{"formula": "La₂ZnNiO₆", "sg": "R3̄", "case": "in the La₂ZnPtO₆ lattice", "xc": "hybrid DFT (HSE06)", "theoretical band gap [eV]": 2.2}
{"formula": "CoNiB2", "sg": "Pmn21", "xc": "PET-OMat-S (machine-learned potential)", "remark": "without LO-TO splitting", "top optical phonon [cm⁻¹]": 723}
{"formula": "Nb2Ni2GeSi", "sg": "P4mm", "xc": "hybrid DFT (HSE06)", "remark": "doubtful: it includes the strain energy of another functional's geometry", "energy of formation [eV per atom]": -0.6}
{"formula": "Pb₂Sn₂SeTe₃", "sg": "R3m", "case": "+1% equibiaxial strain in (0001)", "xc": "hybrid DFT (HSE06)", "energy relative to the unstrained cell [meV/atom]": 1.323, "mean in-plane stress, positive in tension [GPa]": 0.600}
{"formula": "RhPt", "sg": "R3̄m", "xc": "DFT (r2SCAN)", "remark": "doubtful", "energy relative to the P4/mmm structure [meV/atom]": 9.94}
{"formula": "AlB2-type CaSi₂", "lab value": "CaSi2 (layered Zintl phase, R-3m): highest zone-centre phonon 415 cm⁻¹ (powder, Raman spectroscopy)", "xc": "DFT (PBEsol)", "remark": "without LO-TO splitting", "top optical phonon [cm⁻¹]": 432}
{"formula": "AgAlS₂", "sg": "R3̄m", "case": "+2% equibiaxial strain in (0001)", "xc": "rev-vdW-DF2", "energy relative to the unstrained cell [meV/atom]": 6.164, "mean in-plane stress, positive in tension [GPa]": 2.516}
{"formula": "Cr₅Pt", "sg": "Cmmm", "xc": "DFT (PBEsol)", "remark": "doubtful", "net moment [μB per atom]": 0.5}